Simulation summary

Calculations on the cleavage of adsorbed AlH(hfac) into surface-bound AlH and hexafluoroacetylacetonate fragments on Ir(111) (hfac: hexafluoroacetylacetonate) with rev-vdW-DF2 (remark: this method puts whole depositions too far uphill; a bond is so stretched that an adsorbate may be little more than its pieces) yield a ΔrE for separately adsorbed species of 1.38 eV.
With scalar-relativistic r2SCAN, we obtain for an isolated pair of neutral Se and Pd atoms (lowest electronic state found, relative to the separate atoms) (remark: not checked against measurements) a V(r = 1.4 Å) of 23.23 eV, a V(r = 1.5 Å) of 13.05 eV, a V(r = 1.6 Å) of 6.563 eV, a V(r = 1.8 Å) of -0.109 eV and a V(r = 2 Å) of -2.497 eV.
With RPBE//rev-vdW-DF2, we obtain for the reaction CH3CO* → CH3C* + O* on Cu(111) (remark: not checked against measurements) a ΔrE for separately adsorbed species of 1.09 eV.
With ωB97M-V/SMD//B3LYP-D4, we obtain for the oxidation of the Si–H bond in the SiGe cluster model Si(GeH3)2(SiH3)–H by H2O2 in aqueous solution (microsolvated by 3 additional H2O, c(etchant) = 1 mol/L, oxidation in multiple steps) (remark: this method missed its lab check) an effective activation Gibbs energy at 25 °C (maximum rise above the lowest preceding minimum, reactants included) of 144.3 kJ mol⁻¹, a log10(k_Eyring/s⁻¹) per bond at 25 °C with 1 mol/L etchant of -12.5 and a log_10 of the per-bond second-order Eyring rate constant (M⁻¹ s⁻¹) at 25 °C in the dilute limit of -12.5.
With RPBE//rev-vdW-DF2, we obtain for breakdown of Ni(C2H5)Cl already adsorbed on nickel (111) into NiCl* and C2H5* an activation energy from the adsorbed reactant of 0.55 eV.
Calculations on a Cl atom (in Cl3H2HfO3Zr; bonded to Hf; accepting an H bond from O; one of 3 alike) of the adsorbed product of the step Zr-O-H* + HfCl4 → Zr-O-HfCl3* + HCl (earlier: ZrCl4 binds at O-H and loses Cl as HCl, then H2O replaces the grafted group's Cl with OH, releasing HCl (three times)) on α-cristobalite SiO2 (101) with silanol number αOH = 4.9 nm⁻² (single silanols) (coverage 0.61 × 10¹⁴ cm⁻²) with r2SCAN+rVV10 (remark: the product may have lower forms) yield a r(Cl-Hf) of 2.41 Å, a H···A contact length of the accepted hydrogen bond (D = O) of 2.41 Å and a height z (z = 0 at the top heavy atom of the adsorbate-free surface) of 2.1 Å.
Calculations on a nearest-neighbor C(O)–C(O) pair in ordered Hf0.5Zr0.5O2 (Pc) (polar orthorhombic phase, alternating Hf and Zr (001) layers, charge state +2, one O site coordinated by 2 Hf (2.04–2.13 Å) and 1 Zr (2.17 Å), the other by 2 Hf (2.04–2.14 Å) and 1 Zr (2.17 Å)) with r²SCAN (remark: such values missed their lab check, which had only other elements) yield an initial-state shift in Zr 3d core-electron binding energy (ΔCEBE) from its perfect-crystal value, for a single atom 2.6 Å from the defect center of 0.29 eV, an initial-state shift in Zr 3d core-electron binding energy (ΔCEBE) from its perfect-crystal value, for a single atom 3.0 Å from the defect center of 0.54 eV and an initial-state shift in Zr 3d core-electron binding energy (ΔCEBE) from its perfect-crystal value, for a single atom 3.5 Å from the defect center of 0.44 eV.
With ωB97M-V/SMD//B3LYP-D4 with 12 explicit outer waters and a learned potential's vibrations, we obtain for the aqueous conversion of [Ta(C2O4)(OH)3(H2O)] (octahedral, singlet, ligand bound by 2 carboxyl O) to [Ta(C2O4)(OH)3(H2O)2] (pentagonal bipyramidal, singlet, ligand bound by 2 carboxyl O) (balanced by liquid water; ligand, in any protonation state: oxalate) (remark: not checked against measurements; unsure by about 10 kJ/mol) a ΔG⦵ at 25 °C of 7.0 kJ mol⁻¹.
With r²SCAN, we obtain for InGaZnO4 (R3m) with [Ti_Ga] = 4.9×10²⁰ cm⁻³ (4% of all Ga sites) (non-SOC calculation, crystal with distinct Ga and Zn layers, ordered array of charge-neutral dopants, undoped lattice constants from r2SCAN) (remark: the same calculation in HSE06 missed its lab check) a calculated Eg(charged) − Eg(neutral) for the undoped host with as many extra electrons in jellium of -0.001 eV, an increase in the absorption threshold energy on adding the same number of electrons to the undoped host in jellium of 0.795 eV, an optical effective mass m*_opt of the dopant-free host with as many extra electrons and a uniform neutralizing background of 0.354 m₀ and an unscreened plasma energy Ep of the undoped host with an equal conduction-electron density on a uniform positive background of 1.38 eV.
Calculations on a free-standing 0.55 nm thick (0001) film of Pd2Si (P-62m) (3-atomic-layer slab, Pd/Si-terminated on both sides with an as-cut spacing of 1.75 Å to the next Pd/Si layer, transport along [1-100] at 300 K) with PBEsol on rescaled r2SCAN geometries (remark: not checked against measurements) yield a G_ball/W (ΔEF = -0.2 eV) of 2.60 G₀/nm, a G_ball/W (ΔEF = -0.1 eV) of 3.27 G₀/nm, a G_ball/W (ΔEF = +0.1 eV) of 6.71 G₀/nm and a G_ball/W (ΔEF = +0.2 eV) of 6.28 G₀/nm.
With transition-state theory on HSE06-D3(BJ)//r2SCAN+rVV10, we obtain for the reaction Si2H6(g) → Si2H5* + H* (dissociative adsorption) at the two atoms of one dimer (bare Si and bare Si) on clean Si(001)-2×1 with one Ga atom at the nearest top-layer site of the same type, not bonded to the site (2.36 nm² slab cell) (remark: r2SCAN+rVV10 missed its lab check on barriers) a log10[k(1000 °C)/s⁻¹], starting from the adsorbed state of 10.7.
Calculations on the reaction Ru(acac)2(CO)2* → Ru(CH3C(O)CHC(CH2)O)(acac)(CO)2* + H* on Ru(0001) precovered with 1.3 acac per nm² (1.59 nm² cell, acac: acetylacetonate) with RPBE//rev-vdW-DF2 (remark: the barrier may be too high, as the path starts above the reactants' lowest state; the reactant is unbound in this method, so this means little) yield an activation energy from the adsorbed reactant of 0.19 eV.
Calculations on the aqueous reaction NH2OH + Ge(OH)2(SiH3)2 → Ge(OH)2(ONH2)(SiH3) + SiH4 (undissociated molecules at 1 mol/L in pure water, no explicit solvent) with PBE0-D3(BJ)/SMD//B3LYP-D4 (remark: checked against only a few measurements) yield a G(products) − G(reactants) at 25 °C of -18.3 kJ mol⁻¹.
With transition-state theory on optB88-vdW//r2SCAN+rVV10, we obtain for the reaction [C5H14NSi]* + GaCl3 → Cl* + [C5H14NSi]GaCl2* at a full inhibitor layer of (dimethylamino)trimethylsilane (bound by SiMe3(NMe2) → SiC5H14N* + ½ H2; 2.0 per nm²) on clean (110) facet of Mo (A = 1.54 nm², P = 10 Pa) (remark: not checked against measurements; an upper limit; with estimated vibrations) a base-10 logarithm of the reactive sticking coefficient, 250 °C of 0.0.
Calculations on the gas-phase oxidative-addition pathway from RhCl(CO) + CH3OH to RhH(CH3O)Cl(CO) with transition-state theory with Eckart tunneling on ωB97M-V//ωB97X-D3(BJ) (remark: this method missed its lab check on rates; needs a change of spin, so may be far slower; may be far slower at low pressure) yield a common logarithm of the limiting high-pressure second-order rate constant in cm³/(molecule·s) at 100 °C via the singlet pathway of -21.4, a common logarithm of the limiting high-pressure second-order rate constant in cm³/(molecule·s) at 200 °C via the singlet pathway of -19.9, a common logarithm of the limiting high-pressure second-order rate constant in cm³/(molecule·s) at 300 °C via the singlet pathway of -18.9 and a common logarithm of the limiting high-pressure second-order rate constant in cm³/(molecule·s) at 400 °C via the singlet pathway of -18.1.
With r2SCAN-D4//ωB97X-D3(BJ), we obtain for Si(OH)2⁺ formation from gas-phase SiO(OH)2 (e⁻ + SiO(OH)2 → Si(OH)2⁺ + O + 2e⁻) (remark: not checked against measurements) a 0 K thermochemical limit for the reaction of 14.67 eV.
Calculations on the reaction GeCl4 → GeCl3* + Cl* (opening one of the surface's Si-Si bonds) on Cl-terminated Si(100)-(2×1), one Cl per surface dimer atom (A = 1.18 nm², P = 10 Pa) with transition-state theory on optB88-vdW//r2SCAN+rVV10 (remark: r2SCAN+rVV10 missed its lab check on sticking probabilities; a higher saddle may lie on the way; its electronic state is in doubt; the saddle covers only part of the step) yield an activation energy for reaction out of the adsorbed state from the Arrhenius equation at 250 °C of 1.84 eV, a log10 of the rate constant from the adsorbed state in s⁻¹ at 250 °C of -5.5, a log10 kr (reverse reaction, kr in s⁻¹) at 250 °C of 8.6 and a log10 of forward reaction events per site per second at 250 °C, disregarding the reverse reaction of -14.3.
Calculations on a W atom (in F5H5HfN3W; bonded to N and 5 F) of the adsorbed product of the step Hf-N-H* + WF6 → Hf-N-WF5* + HF (earlier: HfCl4 binds at N-H and loses Cl as HCl, then NH3 replaces the grafted group's Cl with NH2, releasing HCl (three times)) on β-Si3N4(0001) (6.0 NH2/nm², 6.0 NH/nm²) (coverage 0.67 × 10¹⁴ cm⁻²) with HSE06 ΔSCF on r2SCAN+rVV10 geometries (remark: its lab check passed, but had no case like this; its calibration, in a metal, may not carry over; the product may have lower forms; less sure, as electrons probably drifted into a level that the hole pulls down; functionals disagree widely; less sure for a transition metal in a compound) yield a W 4f7/2 BE (vs. E_vac of the adsorbate-free surface, one-point calibration to experiment) of 39.96 eV.
With HSE06, we obtain for interstitial Co in monoclinic HfO2 (P21/c) (charge +1, spin 1, about Ci symmetry, nucleus: Co with 4 O at 2.00 to 2.04 Å and 2 Hf at 2.48 Å, part of the defect and with the most spin) a N↑ − N↓ in the atom's Voronoi cell of 1.917 electrons, an integrated s spin density inside the atomic PAW sphere of 0.011 electrons, a p-projected spin magnetization within the atom's PAW sphere of 0.005 electrons and an atomic d spin population ρd (PAW sphere) of 1.886 electrons.
Calculations on the gas-phase reaction WCl5 + SiF(OSiH3)3 → WCl4F + SiCl(OSiH3)3 (second reactant: a molecular model of a fluoride; surface modeled: silica) with ωB97X-D3(BJ) yield a Δ‡S at 298 K and 1 bar (doublet PES, referenced to separated reactants) of -201.7 J/(mol K) and a ΔZPVE from the separated reactants to the doublet TS of 2.4 kJ mol⁻¹.
With r²SCAN, we obtain for NiSi (Pnma) (short axis b, intermediate axis a, long axis c) an a-axis lattice constant of 5.113 Å, a lattice constant b of 3.343 Å and a c lattice constant of 5.570 Å. Experimentally, it has a = 5.173, b = 3.338, c = 5.605 Å (diffraction, on the paper's own axes).
Calculations on the product complex (PC) for the abstraction MoBr4(g) + SiH3(g) → MoBr3(g) + SiH3Br(g) (on the quartet potential energy surface) with PW6B95-D3(BJ)//ωB97X-D3(BJ) (remark: not checked against measurements) yield a H − H(separated reactants) at 298 K of -126.4 kJ mol⁻¹.
With RPBE, we obtain for Si on Ta's site paired with one Ta vacancy in Ta2Si (I4/mcm) (remark: not checked against measurements) an Eb for Ta vacancy and Si on Ta's site (positive means attraction) of 0.74 eV.
Calculations on a nearest-neighbor C(i)–N(i) pair in 4H-SiC (4H polytype, charge -1, on the C site with 4 Si at 1.89 Å, atom: Si with 1 N at 1.71 Å and 3 C at 1.72 to 1.83 Å, 1.7 Å from the defect) with r²SCAN yield a ground-state Bader charge of Si of 2.86 e and a shift in the QTAIM atomic charge of Si from its value in the defect-free crystal of 0.13 e.